LAK run on AuScHg in Cmcm finished: calculated electronic band gap = 0.00 eV
PBEsol+DMFT run on Hf4TiMo in Amm2, at 2 GPa finished: calculated electronic band gap = 0.00 eV
HSE06 run on Ga2Al2P3Sb in R3m finished: calculated lowest direct band-gap energy E_dir = 0.835 eV
MACE-MPA-0 (machine-learned potential) run on FePt6Pd in I4/mmm finished: formation enthalpy = -0.12 eV atom⁻¹
LDA run on AgK2F3 in P-3m1 finished: CBM effective mass = 0.64 m_0
PBEsol+DMFT run on Nb4AlSn in I422 finished: largest persistent d-electron local moment in the paramagnet = 0.160 μB, largest instantaneous d-shell moment m_inst = 1.765 μB, quasiparticle mass enhancement = 1.141
PBEsol run on Sn4Ca2Ba in Immm finished: volume = 31.6 Å³ per atom
optB88-vdW run on Ga2Y2Ge2N in I4/mmm, constrained to the Y2Sc2Ge2N lattice finished: density of states within about 0.2 eV of the Fermi energy = 0.342 states/eV per atom
MVS run on CdP2 in Pna21, +2% biaxial strain in the (100) plane finished: calculated electronic band gap = 1.67 eV [experiment: unstrained CdP2 (P43212): band gap = 2.02 eV (single crystal, 293 K)]
MACE-MPA-0 (machine-learned potential) run on PtCoMnTi in Pmmm finished: volume = 13.7 Å³ per atom
HSE12s run on Nb7TaN4 in P3m1 finished: volume = 13.4 Å³ per atom
LDA run on Ga2CuPS2 in I-4m2, under uniaxial strain of +4.5% in the [001] direction finished: volume = 18.8 Å³ per atom
LDA run on Mo4VS4Se6 in P3m1 finished: density of states within about 0.4 eV of the Fermi energy = 0.507 states/eV per atom, largest local magnetic moment (spin contribution) = 0.004 μB
mBEEF run on C6H8Al2O4 in P-1 finished: calculated electronic band gap = 3.21 eV
GW (G₀W₀@HSE06) run on LiAgBa2Te2F2 in P-4m2, under +6.75% shear between [001] and [100] finished: calculated lowest direct band-gap energy E_dir = 3.484 eV, median photon energy hν for optical transitions = 6.428 eV
PET-OMat-S (machine-learned potential) run on Fe2ThSi2 in I4/mmm finished: Voigt–Reuss–Hill shear modulus = 92.04 GPa, E_VRH = 229.4 GPa, elastic tensor component C11 = 271.8 GPa, elastic tensor component C12 = 129.1 GPa, elastic tensor component C13 = 89.84 GPa, elastic tensor component C33 = 214.2 GPa
LAK run on AlGa2AsSe3 in Cm finished: calculated lowest direct band-gap energy E_dir = 1.241 eV
r2SCAN+D3(BJ) run on C52H62Si2 in P-1, at a pressure of 1.5 GPa finished: lattice constant a = 7.250 Å, lattice constant b = 7.817 Å, mass per unit volume = 1.289 g/cm^3, mean NN distance = 1.148 Å, shortest Si–neighbor distance in the first coordination shell = 1.815 Å, d_max from Si to its first coordination shell = 1.888 Å [experiment: C52H62Si2 (P-1): a = 7.7, b = 8.246, c = 17.916 Å (single crystal, 123 K, single-crystal X-ray diffraction, on the paper's own axes)]
TASK run on lead molybdate in I41/a, at a pressure of 16 GPa finished: CBM effective mass = 0.97 m_0
PBEsol run on GaSb2Se in C2/m finished: volume = 30.0 Å³ per atom
r2SCAN run on HfKCl3 in P63/mmc finished: formation enthalpy = -1.74 eV atom⁻¹
MACE-MPA-0 (machine-learned potential) run on Y2Mg2O5 in P63/mmc finished: elastic tensor component C44 = 50.64 GPa, νH = 0.312, longitudinal sound speed in the polycrystalline material = 6.912 km/s, polycrystalline transverse sound velocity = 3.613 km/s, Debye temperature from elastic wave velocities = 491.6 K
OFR2 run on WNi7 in Fm-3m, +2.4% uniaxial strain along [111] finished: density of states within about 0.2 eV of the Fermi energy = 0.982 states/eV per atom, spin polarization near EF = -35.29 %
HSE06+D3 run on C4H5NO3 in P212121 finished: volume = 9.3 Å³ per atom [experiment: volume = 9.41 Å³/atom (133 K, diffraction)]